Simulation summary

With PBEsol, we obtain for Co3Fe8Ni3Pt2 [Amm2] a volume of 11.5 Å³/atom. With rev-vdW-DF2, we obtain for C2H3AgClN [P21/m] (at 3 GPa) (remark: doubtful) a hole mass (harmonic mean over directions) of 1.696 m_e. Calculations on Pt2Ta5V [P-4m2] (spins alternating (110) planes) with r2SCAN yield a magnetic moment of 0.00 μB/atom. Calculations on Al5HfN6 [C2/m] with PBEsol yield a density of states within about 0.4 eV of the Fermi level of 0.185 states/eV per atom. With HSE06, we obtain for Ge3Si5 [Fmm2] a computed band gap of 0.95 eV. With PBEsol, we obtain for TaPd [R-3m] a density of states within about 0.2 eV of the Fermi level of 0.829 states/eV per atom, a mean Fermi velocity of 5.016 10⁵ m/s, a shear modulus (Hill average) of 73.95 GPa, a Young's modulus (Hill average) of 199.1 GPa, an energy relative to the P4/nmm structure of 223.7 meV/atom and a Poisson's ratio (Hill average) of 0.346. Calculations on Au2F5Pd [C2/m] (-1% uniaxial strain along [100]) with PBEsol+DMFT yield a largest lasting moment of a d shell in the paramagnet of 1.730 μB and a largest instantaneous moment of a d shell of 1.804 μB. Calculations on AlMn4Ti [F-43m] (-4.5% biaxial strain in the (111) plane, other dimensions held) with r2SCAN yield a mean distance to the nearest neighbour of 2.371 Å, a shortest distance from Mn to its first shell of neighbours of 2.228 Å and a longest distance from Mn to its first shell of neighbours of 2.317 Å. With PBEsol, we obtain for Co3Sn4 [C2/m] (no spin) a volume of 17.2 Å³/atom. Calculations on Cd4Se2SnTe3 [R3m] with PBEsol yield a formation energy of -0.35 eV/atom. Calculations on Hf4S5Se5Ti [P3m1] (-1% biaxial strain in the (0001) plane) with PET-MAD-S 1.6+D3(BJ) (machine-learned potential) yield a volume of 22.8 Å³/atom. Calculations on Ga3InP4 [P3m1] with rev-vdW-DF2 yield a hole mass (harmonic mean over directions) of 0.238 m_e. With PBEsol+SOC, we obtain for Co3Ge2Si [P-3m1] a magnetic moment of 0.31 μB/atom. With BEEF-vdW, we obtain for Ge3SeTe2 [Pmmn] a volume of 27.9 Å³/atom. Calculations on Ag2InS4Sc [P2/m] with PBEsol yield a volume of 22.9 Å³/atom. Calculations on FePS4 [C2/m] (on the lattice of FePSe4) with HSE06 yield a computed band gap of 1.13 eV. With r2SCAN, we obtain for As2MoNi9 [P4/mmm] a density of 9.392 g/cm³, a mean distance to the nearest neighbour of 2.506 Å, a lattice constant a of 3.556 Å, a lattice constant c of 10.82 Å and a mean distance from the As site to its 12 nearest neighbours of 2.531 Å. With MS1, we obtain for Cl6CuLiPb2 [R3] (remark: doubtful) a hole mass (harmonic mean over directions) of 4.848 m_e. Calculations on Hf3Ti2W [P4/mmm] with HSEsol yield a density of states within about 0.2 eV of the Fermi level of 1.267 states/eV per atom. With HSE06, we obtain for CdMgSeTe [R3m] (+1% biaxial strain in the (10-10) plane) a lattice constant c of 21.98 Å, a density of 4.577 g/cm³, a mean distance to the nearest neighbour of 2.691 Å, a shortest distance from Cd to its first shell of neighbours of 2.677 Å, a longest distance from Cd to its first shell of neighbours of 2.796 Å and a strain normal to the (10-10) plane of -0.939 %. With PBEsol, we obtain for CdTiPt6 [P4/mmm] a volume of 15.2 Å³/atom. Calculations on CdHgZn3O5 [R3m] with r2SCAN yield a volume of 13.7 Å³/atom. Calculations on In2Rh [Fm-3m] with rMS-RPBEl yield a density of states within about 0.2 eV of the Fermi level of 0.512 states/eV per atom and a mean Fermi velocity of 8.542 10⁵ m/s. With PBEsol, we obtain for Mn3Ir4Ga [Pmmm] (remark: doubtful) a longitudinal speed of sound in a polycrystal of 5.258 km/s, a transverse speed of sound in a polycrystal of 2.929 km/s and an elastic Debye temperature of 410.8 K. With HSE06, we obtain for Ag8BiIn3 [R3m] a formation energy of 0.01 eV/atom. Calculations on CoGeMg [P4/nmm] with vdW-DF2 yield a formation energy of -0.14 eV/atom. With LAK, we obtain for RuPtAl2 [P4/mmm] a density of states within about 0.2 eV of the Fermi level of 0.140 states/eV per atom. Calculations on AlGaIn2P3Sb [Pm] (-0.8% biaxial strain in the (001) plane) with PBEsol yield an energy relative to the unstrained cell of 1.483 meV/atom and a mean in-plane stress, positive in tension of -1.165 GPa. With r2SCANh, we obtain for F6PtTl2 [P-3m1] (+3% uniaxial strain along [1-100]) an onset of strong absorption (10 per μm) of 3.767 eV, a reflectance at 589 nm of 10.06 %, a refractive index at 589 nm of 1.929, an extinction coefficient at 589 nm of 0.000, a refractive index at 193 nm of 2.498 and an extinction coefficient at 193 nm of 0.288. Calculations on Ba2ClN [R-3m] with vdW-DF2 yield a lowest optical phonon at the zone centre (negative if imaginary) of 68.31 cm⁻¹. With r2SCAN, we obtain for O3RuSr [P6_3mc] (at 15 GPa) a volume of 11.7 Å³/atom. Measurements on O3RuSr (Pnma) at ambient pressure find a volume of 12.08 Å³/atom (diffraction). With LDA, we obtain for As3Ba2Mn2PRh2 [C2] (at 4.5 GPa) a density of states within about 0.2 eV of the Fermi level of 0.548 states/eV per atom.